DFT results

crystal & symmetry & case & method & remark & result & experimental value \\
\hline
Ge2SSe & #11 & free-standing 2D crystal, 2 layers & PBE0@PBE & - & computed minimum direct band gap 2.412 eV & bulk Ge2SSe (alloy, Pnma): smallest direct gap = 1.38 eV (polarised absorption and photoreflectance) \\
AlGa3Sb4 & #215 & - & PBE+D3 & - & enthalpy of formation -0.17 eV/atom & - \\
CdSnPAs & #160 & - & DFT-PBEsol & doubtful & mean density of states in a window of roughly ±0.2 eV centred on EF 0.092 states/eV per atom & - \\
Ga2AlPAs2 & C2 & - & DFT (LDA) & - & V/N 21.4 Å³/atom & - \\
Sb2S3 & - & sheet & HSE06+D3(BJ) & - & CBM depth below vacuum 3.94 eV & - \\
LaNO4 & #141 & - & DFT-PBE & - & low-frequency dielectric constant 21.1 & - \\
WCrB8 & C2/m & C substituting for B (site 2 of 4), 12.5% C & DFT (r2SCAN) & - & mean density of states in a window of roughly ±0.4 eV centred on EF 0.185 states/eV per atom & - \\
ScAuGe & #129 & (1 0 0)-oriented surface, 11.9 Å film & DFT-PBE & - & mean density of states in a window of roughly ±0.2 eV centred on EF 0.535 states/eV per atom & - \\
Mg2Zn2SiGeS8 & #12 & In_{Zn}, 1 in 4 & PET-MAD-S 1.6 (machine-learned potential) & - & energy of substitution -0.11 eV & - \\
LaTiSi2 & #26 & - & DFT-PBE & - & mean density of states in a window of roughly ±0.4 eV centred on EF 0.808 states/eV per atom & - \\
ScAlN2 & #166 & V_{Al}×, 28-atom cell & DFT-PBEsol & doubtful & total magnetic moment per cell 0.167 Bohr magnetons; maximum atom-resolved spin moment 0.020 Bohr magnetons & - \\
Sc2InAl2N5 & #160 & V_{In}×, 40-atom cell, from the pure elements & DFT-PBEsol & - & formation enthalpy 4.19 eV & - \\
Mo3S4Se2 & - & Te_{S} (site 4 of 4) in a sheet, 1 in 12 & DFT-PBE & doubtful & CBM depth below vacuum 3.89 eV & - \\
sodium ferrate(VI) & #63 & Mg_{Na} (6-fold site), 25% Mg & DFT-PBE & - & total magnetic moment per cell 3 Bohr magnetons; maximum atom-resolved spin moment 0.899 Bohr magnetons & - \\
yttrium monoaluminate & - & (11-20)-oriented slab, about 8 Å thick (on the ordered crystal's own axes), with S for the outermost O & DFT (r2SCAN) & - & ionization energy 7.75 eV & - \\
BaPd2As2 & #10 & V_{Pd}×, 30-atom cell & DFT-PBE & - & mean density of states in a window of roughly ±0.4 eV centred on EF 0.420 states/eV per atom & - \\
Nb4N5 & #87 & (0 0 1)-oriented surface, 8.6 Å film & rev-vdW-DF2 & doubtful: it includes the strain energy of another functional's geometry & surface energy σ 1.59 J m⁻² & - \\
eta2-AlCu & C2/m & neutral Cu vacancy (site 2 of 3), 30-atom cell & DFT-PBE & doubtful & mean density of states in a window of roughly ±0.4 eV centred on EF 0.211 states/eV per atom & - \\
TaMoS2Se2 & #187 & - & PBE+D3(BJ) & - & lattice constant a 3.289 Å; unit-cell edge length c 12.31 Å & - \\
HfTiN & #31 & (1 0 0)-oriented surface, 4.7 Å film & DFT-PBEsol & - & mean NN distance 2.010 Å; separation of the film's two opposite outermost atomic planes 3.057 Å; minimum nearest-neighbour distance 1.924 Å & - \\
IrCoGeSi & #4 & (1 0 0)-oriented surface, 4.7 Å film & DFT-PBE & - & surface energy σ 1.14 J m⁻² & - \\
CdZn3O4 & Cm & - & SevenNet-0 (machine-learned potential) & - & enthalpy of formation -1.34 eV/atom & - \\
TaNbVN3 & #38 & neutral vanadium-on-tantalum antisite defect, 30-atom cell, from the pure elements & DFT-PBE & - & formation enthalpy 0.04 eV & - \\
YTeF & P4/nmm & (100) surface, 8.1 Å film & DFT-PBE & - & mean NN distance 2.554 Å; separation of the film's two opposite outermost atomic planes 7.806 Å; minimum nearest-neighbour distance 2.210 Å & - \\
Nb2AsP & #44 & - & PET-OMat-S (machine-learned potential) & - & bulk modulus K 172 GPa & - \\
Ga5AlSb6 & #8 & - & DFT-PBE & - & average distance from Sb to its 4 nearest neighbors 2.693 Å & - \\
SbVTe4 & #31 & (1 0 0)-oriented surface, 7.2 Å film & DFT-PBEsol & - & work function 4.68 eV & - \\
NiFe & P-6m2 & - & DFT-PBEsol & - & lattice constant a 2.471 Å; unit-cell edge length c 4.058 Å; density ρ 8.863 g/cc; mean NN distance 2.471 Å; minimum nearest-neighbour distance 2.471 Å & NiFe (tetrataenite, P4/mmm): density = 8.275 g/cm³ (calculated from cell) \\
L12 AuAg3 & - & Zn_{Au}, 1 in 8 & DFT (r2SCAN) & - & energy of substitution 0.18 eV & - \\
In3AsSb2 & #36 & - & DFT (r2SCAN) & - & mean density of states in a window of roughly ±0.4 eV centred on EF 0.312 states/eV per atom & - \\
TaNbS3Se & P3m1 & - & DFT (LDA) & doubtful & mean density of states in a window of roughly ±0.4 eV centred on EF 0.660 states/eV per atom & - \\
Sc3Al2N5 & I4/mmm & (110) surface, 8.7 Å film & DFT-PBEsol & - & surface energy σ 1.14 J m⁻² & - \\